Calculated properties

Calculations on the (11-20) ordered In0.5Ga0.5Sb surface in P3m1, No. 156 (6.7 Å thick film) with DFT-PBEsol yield an IP of 4.93 eV. Calculations on a film, in (11-20) orientation, of NaYF4 (~8 Å thick ({110} of the parent cubic lattice), outermost Y replaced by Sb) with DFT-PBE yield an IP of 6.46 eV. Calculations on Al substituting for Si (Al(Si)) (next to 5 Si, 1 Ta and 4 W) in TaW3Si8 in Cmmm, No. 65 (1 of 24 replaced) with DFT-PBEsol yield a substitution energy E_sub of 0.36 eV. Calculations on zinc-blende Sn0.5Ge0.5 with DFT-r2SCAN yield a lattice parameter a of 6.129 Å, a density of 5.520 g cm⁻³, an average nearest-neighbour interatomic distance of 2.654 Å and a mean interatomic distance between tin and its 4 nearest neighbouring atoms of 2.654 Å. Calculations on Co2NiSi6 in P-3m1, No. 164 with DFT-PBE yield a ΔEf of -0.45 eV/atom. Calculations on a sheet of Ga3TeSe2 with DFT-r2SCAN yield an E_vac − E_CBM of 3.70 eV. Calculations on a 2D form of ordered InSe0.5S0.5 in R3m, No. 160 (thickness of 3 layers) with PBE+D3(BJ) (remark: doubtful) yield an IP of 5.80 eV. With DFT-PBEsol, we obtain for N substituting for O (site 2 of 5) in GeSiO4 in C2 (1 in 24) a total magnetic moment per cell of 1 Bohr magnetons and a maximum spin magnetic moment on a single atom of 0.320 Bohr magnetons. Calculations on the (11-20) surface of CdZnO2 in P3m1 (5.2 Å film) with MACE-MPA-0 (machine-learned potential) yield a surface energy σ of 0.68 J m-2. With GW (G0W0 from PBE), we obtain for ordered AlAs0.5P0.5 in P-4m2, No. 115 a calculated energy band gap of 1.82 eV. Calculations on the (001) surface of alpha-cristobalite GeO2 in P41212 (9.0 Å film) with LAK (remark: doubtful: it includes the strain energy of another functional's geometry) yield a surface energy σ of 1.75 J m-2. Calculations on the (001) HfO2 surface in Pbca, No. 61 (10.1 Å thick film) with DFT-PBEsol yield an E_vac − E_CBM of 3.98 eV. Experimentally, HfO2 (phase not stated) has an electron affinity of 2.7 eV. With DFT (LDA), we obtain for the (100) surface of In2AlNSb2 in I-4m2 (8.2 Å film) (remark: doubtful: it includes the strain energy of another functional's geometry) a surface energy σ of 0.51 J m-2. With PBE+D3(BJ), we obtain for a 2D form of ZnSiCS in R3m, No. 160 (thickness of 5 layers) a cleavage energy Ecl of 0.51 J m-2. With DFT-PBE, we obtain for the (110) surface of ZrTiSi4 in F222 (6.4 Å film) an average nearest-neighbour interatomic distance of 2.504 Å, a geometric slab thickness excluding atomic radii of 5.714 Å and a smallest interatomic separation of 2.433 Å. With EAM (force field), we obtain for Re in P6_3/mmc, No. 194 a volume per atom of 14.8 A^3/atom. With PET-MAD-S 1.6 (machine-learned potential), we obtain for YInSc3N5 in Cm, No. 8 a speed of sound (shear waves, polycrystal) of 4.754 km/s and a Debye temperature from elastic constants of 678.5 K. With DFT-r2SCAN, we obtain for the (100) surface of BSbO4 in I-4 (9.6 Å film) an IP of 6.92 eV. With MACE-MPA-0 (machine-learned potential), we obtain for the neutral Na self-interstitial (Na(i)) in ordered Na0.5Li0.5NbO3 in R3, No. 146 (40-atom supercell, referenced to the pure elements) a defect formation energy of -0.37 eV. Calculations on the (100) Ga2AlSbAs2 surface in I-4m2, No. 119 (8.2 Å thick film) with HSE06@PBE yield a calculated energy band gap of 1.38 eV. With DFT-r2SCAN, we obtain for LiGaAsI in R3m, No. 160 a calculated minimum direct band gap of 1.058 eV. With HSE06@PBE, we obtain for Al3In2GaP3As3 in Cm, No. 8 a calculated energy band gap of 2.09 eV. With PET-OMat-S (machine-learned potential), we obtain for Pb substituting for Ga (Pb(Ga)) in wurtzite GaAs (1 of 24 replaced) a substitution energy E_sub of 1.41 eV. Calculations on MgZn2O3 in Immm, No. 71 with DFT-PBE yield a calculated minimum direct band gap of 2.278 eV. Experimentally, MgZn2O3 (alloy, P63mc) has a band gap of 3.99 eV (film, optical transmission).